Compound; Symmetry; Case; experiment; Functional; Remark; Mean atomic volume [Å³ per atom]
Pd₂Al; Pnma; -; -; SG4; -; 14
copper selenophosphate (Cu₃PSe₄); Pmn2₁; (001)-plane biaxial strain: -3%; unstrained Cu3PSe4 (Pmn21): volume = 20.45 Å³/atom (diffraction); r²SCAN; -; 20
Pb₂HgSnS₄; R3̄m; -; -; LDA; -; 23
Si₃GeSn₂; P3m1; (0001)-plane biaxial strain: -3%; -; PBEsol; -; 24
ordered Ta₀.₆₂₅Nb₀.₃₇₅; Im3̄m; -; -; optB86b-vdW; -; 18
Mo₃Pt₁₂Al; P4/mmm; -; -; r²SCAN; doubtful; 15
Rb2PbTe2; Ibam; -; -; r²SCAN; -; 47
Na₂NiO₃; C2/m; -; -; CAM-B3LYP; -; 10
Ga₃AsTe₃; R3m; -; -; PBEsol; -; 26
silver metasilicate (Ag₂SiO₃); P2₁2₁2₁; (001)-plane biaxial strain: -0.75%; unstrained Ag2SiO3 (P212121): volume = 13.35 Å³/atom (diffraction); SevenNet-l3i5 (machine-learned potential); -; 14
Ru₆PtPd; Fm3̄m; -; -; LDA; -; 13
CrAl; Fd3̄m; -; -; WC; -; 13
CaC2-type yttrium dicarbide; -; ε_[110] = +2%, uniaxial; unstrained YC2 (I4/mmm): volume = 13.95 Å³/atom (diffraction); PBEsol+SOC; -; 14
PtNiCu₂Al₆; P3m1; -; -; PBEsol; -; 15
VMoF₆; I4/mmm; -; -; CHGNet 0.3.0 (machine-learned potential); -; 17
Sc₂ZnSnN₄; Pm; -; -; LDA; -; 14
SrLaAsSe; R3m; -; -; r²SCAN; -; 31
C₆H₄F₄Br₂As₂; P1̄; -; -; rVV10; -; 16
RuCo; Pmma; -; -; PET-OMat-S (machine-learned potential); -; 12
tantalum(IV) oxide (TaO₂); I4₁/a; -; volume = 11.31 Å³/atom (diffraction); r²SCAN; -; 12
K₂BiRuO₆; Fm3̄m; -; -; r2SCAN-L; -; 15
Ba₂AgSbO₆; I4/m; ε_[001] = +2.4%, uniaxial; -; PBEsol; -; 15
Cr₃GaC₂; P6₃/mmc; -; -; GAM; -; 11
Pb2TaO4; I4/mmm; -; -; LDA; -; 15